DFT (LDA) predicts that NaV2O4 (space group C2/c) has a magnetic moment of 0.00 μB/atom.
r²SCAN+D4 predicts that tetragonal iron telluride (space group P4/nmm, #129) has a volume of 25.6 Å³/atom. Experiment gives FeTe (P63/mmc) a volume of 17.67 Å³/atom (diffraction).
DFT-r2SCAN predicts that YAu2 (space group I4/mmm) has a lattice constant a of 3.729 Å and a lattice constant c of 9.008 Å. In experiments on it, a = 3.691, c = 8.959 Å (MoSi2 type).
r²SCAN+D3 predicts that Th3P4-type zirconium(IV) nitride has a lattice constant a of 6.745 Å. When it is measured, a = 6.74 Å (cubic (c-Zr3N4)).
PET-OMATPES (a learned potential that was trained on r²SCAN), at its own relaxed structure and not DFT's predicts that monoclinic Ni3 Ta1 (space group P2₁/m, #11) has a formation energy of -0.33 eV/atom.
revPBE predicts that KNbO3 (space group Pm-3m) has a volume of 13.3 Å³/atom. Experiment gives KNbO3 (P4mm) a volume of 12.98 Å³/atom (diffraction).
BEEF-vdW gives cubic iron germanide a lattice constant a of 4.686 Å. In the lab, it shows a = 4.699 Å (cubic B20, 295 K, powder X-ray diffraction).
rev-vdW-DF2 gives half-Heusler LaPdBi a volume of 27.4 Å³/atom.
RPBE gives MnP-type iridium monosilicide (space group Pnma, #62) a magnetic moment of 0.00 μB/atom.
DFT (LDA) predicts that bixbyite indium oxide has a calculated band gap of 1.17 eV. In experiments on it, the optical gap is 3.75 eV (direct, undoped).
LC-ωPBE predicts that wolframite-type manganese tungstate (r2SCAN+U relaxed structure) has a calculated band gap of 8.61 eV.
HSE06+D3 gives BGO (bismuth germanate) an elastic constant C33 of 130 GPa, an elastic constant C44 of 46.2 GPa and an elastic constant C66 of 46.2 GPa. Experimentally, it has a C44 of 43.6 GPa (single crystal, 298 K).
DFT-HSE06 predicts that cubic Laves phase LuAl₂ (space group Fd3̄m, #227) has a lattice constant a of 7.765 Å. In experiments on it, a = 7.742 Å (Cu2Mg type).
r²SCAN+rVV10, corrected for spin-orbit coupling gives TeCl4 (space group C2/c) a calculated band gap of 3.04 eV.
DFT-r2SCAN predicts that monoclinic Bi2 Mo2 O9 (space group P2₁/c, #14) (geometry optimized at the r²SCAN-D4 level) (remark: of the electrons alone, at long wavelengths) has a refractive index of 2.23 and a birefringence of 0.0465.
DFT-HSE06 gives orthorhombic B2 Ca1 O8 Si2 (space group Pnma, #62) a volume of 10.6 Å³/atom. When B2 Ca1 O8 Si2 (Pnma) is measured, the volume is 10.46 Å³/atom (diffraction).
revPBE predicts that TbIG (terbium iron garnet) has a bulk modulus of 138 GPa.
BEEF-vdW gives CdCl2-type nickel iodide a lattice constant a of 4.012 Å and a lattice constant c of 20.959 Å. Measurements on NiI2 (R-3m) find a = 3.927 Å (CdCl2 type).
B3LYP predicts that Ca10Ge16B6O51 (space group Pba2) has a formation energy of -2.38 eV/atom.
optB88-vdW gives cubic bismuth silicon oxide (space group I23, #197) a formation energy of -1.54 eV/atom.
DFT-r2SCAN predicts that MoSi2-type Hf₂Cu (space group I4/mmm, #139) has a formation energy of -0.15 eV/atom.
PBE0 predicts that α-NiS (space group P63/mmc) has a spin moment of Ni of 1.48 μB. Measurements on it find an ordered moment of 1.7 μB (hexagonal, for Ni, neutron diffraction).
B3LYP gives cubic Fe4 P12 Pr1 (space group Im3̄, #204) a lattice constant a of 7.894 Å. Experimentally, it has a = 7.815 Å (filled skutterudite).
B3LYP predicts that T′-phase neodymium cuprate has a formation energy of -2.82 eV/atom.